At the GFN1-xTB (tight binding) level, W3MoS8 (Imm2) (at 2 GPa) shows an atomic volume of 16.6 A^3/atom.

At the PET-OMat-S (machine-learned potential) level, PbSe₆Sn₄Zn (P2/m) shows an atomic volume of 27.1 A^3/atom.

At the PET-OMat-S (machine-learned potential) level, NiPdSi₄Zr₂ (Pm) shows an atomic volume of 15.9 A^3/atom.

According to SevenNet-0 (machine-learned potential), ilmenite-type MgSnO3 (R-3) has an atomic volume of 11.7 A^3/atom.

According to r2SCAN, BBe₂F₂KO₃ (R-3c) has an atomic volume of 11.6 A^3/atom. When it is measured, the volume is 11.75 Å³/atom (291 K, diffraction).

According to r2SCAN, CoH₆KZn (P312) (at 20 GPa) has an atomic volume of 7.6 A^3/atom.

According to HSE06, Ba₂MnO₈P₂ (C2/m) (-0.8% biaxial strain in the (001) plane) has an atomic volume of 16.4 A^3/atom. In the lab, unstrained Ba2MnO8P2 (P21/c) shows a volume of 14.89 Å³/atom (diffraction).

At the HSE06 level, CoSiZr (Pnma) (+2.4% biaxial strain in the (010) plane) shows an atomic volume of 14.9 A^3/atom.

According to PBEsol, M'-LuO₄Ta (+0.75% biaxial strain in the (010) plane) has an atomic volume of 11.9 A^3/atom. Measurements on unstrained LuO4Ta (P2/c) find a volume of 11.92 Å³/atom (diffraction).

At the SCAN+rVV10 level, AgGaIrZn (F-43m) shows an atomic volume of 14.3 A^3/atom.

At the PBEsol level, CuIr₃Pt (R3m) (at 2.5 GPa) shows an atomic volume of 13.7 A^3/atom.

At the PET-MAD-S 1.6 (machine-learned potential) level, B₈HfNb₄Ta (C2/m) (+1.5% biaxial strain in the (001) plane) shows an atomic volume of 10.9 A^3/atom.

According to SevenNet-0 (machine-learned potential), WZnGa2 (I-4m2) has an atomic volume of 14.7 A^3/atom.

At the HSE06 level, Ge₄HfNi₆ (P-6m2) shows an atomic volume of 12.9 A^3/atom.

At the PBEsol level, Na₂Te₅ (C2/m) shows an atomic volume of 32.3 A^3/atom.

At the PBEsol level, D019 Ti3In (P63/mmc) (-0.5% uniaxial strain along [1-100]) shows an atomic volume of 17.4 A^3/atom.

At the r2SCAN+rVV10 level, MoSe₃Te₃Zr₂ (P3m1) shows an atomic volume of 26.1 A^3/atom.

According to r2SCAN, Cs2Cu2Cd2Se3S (Cm) (+0.75% uniaxial strain along [100]) has an atomic volume of 29.5 A^3/atom.

According to PBEsol, C₃Ta₂Zr₂ (C2/m) has an atomic volume of 13.4 A^3/atom.

At the r2SCAN level, C₃HfTa₂V (Cm) shows an atomic volume of 12.3 A^3/atom.

At the r2SCAN level, CoIrO₆Pb (P312) shows an atomic volume of 12.0 A^3/atom.

According to r2SCAN, As₂Ge₂Mg₂PSb (P1) has an atomic volume of 25.4 A^3/atom.

At the HSE06 level, CdPb₄SeTe₄ (Imm2) shows an atomic volume of 33.4 A^3/atom.

At the MACE-MPA-0 (machine-learned potential) level, Fe6Si (R-3m) (at 5 GPa) shows an atomic volume of 11.2 A^3/atom.